DFT results

With PBE, we obtain for ordered AlP0.25As0.5Sb0.25 (Amm2) a computed band-gap energy of 0.7 eV.

With r2SCAN, we obtain for CuInO2 (R3m) (+1.5% uniaxial strain along [11-20]) a strain energy of -4.842 meV/atom and an applied uniaxial stress (σ > 0 for tension) of -3.017 GPa.

Calculations on ZrSiO4 (C2) with LDA yield a computed direct band gap of 4.852 eV.

Calculations on α-SnS (Pnma) (+3% biaxial strain in the (100) plane) with rev-vdW-DF2 (remark: doubtful) yield a computed direct band gap of 1.077 eV. Measurements on unstrained SnS (orthorhombic, Pnma) find a smallest direct gap of 1.3 eV.

Calculations on TaTiSe4 (P-6m2) with LDA (remark: doubtful: it includes the strain energy of another functional's geometry) yield a formation energy per atom of -0.9 eV atom⁻¹.

Calculations on Ti4CN3 (R-3m) (ε_biax = -3% in the (0001) plane) with GFN1-xTB (tight binding) yield a strain energy of 23.17 meV/atom and an average in-plane stress (σ_xx + σ_yy)/2 (tensile > 0) of -14.12 GPa.

With PBE+D3(BJ), we obtain for ReSTe (R3m) a volume per atom of 19 Å³/atom. In the lab, ReSTe (F-43m) shows a volume of 21.19 Å³/atom (diffraction).

With rev-vdW-DF2, we obtain for W4PBr (P4mm) a ρ of 13.29 g/cc, an average nearest-neighbor distance ⟨d_NN⟩ of 2.688 Å, an a-axis length of 3.176 Å, a c-axis length of 10.48 Å and an average distance from the Br site to its 13 nearest neighbors of 3.242 Å.

With PBE, we obtain for GdHgPb (P63/mmc) a max. atomic spin moment m_s of 6.808 μ_B.

Calculations on TaTiO4 (Cmmm) (ε_biax = -1% in the (100) plane) with SevenNet-0 (machine-learned potential) yield a strain energy of 3.166 meV/atom and an average in-plane stress (σ_xx + σ_yy)/2 (tensile > 0) of -4.527 GPa.

With PBEsol, we obtain for NiFe3B2 (Cmcm) a formation energy per atom of -0.3 eV atom⁻¹.

Calculations on HfGeO4 (I-4m2) with PBE yield an elastic stiffness c33 of 244.2 GPa, an elastic stiffness c44 of 46.31 GPa, a Poisson's ratio from the Hill-averaged bulk and shear moduli of 0.346, a longitudinal sound velocity v_l (polycrystalline) of 6.024 km/s, an isotropic aggregate V_S of 2.921 km/s and an elastic-constant Debye temperature T_D of 419.8 K.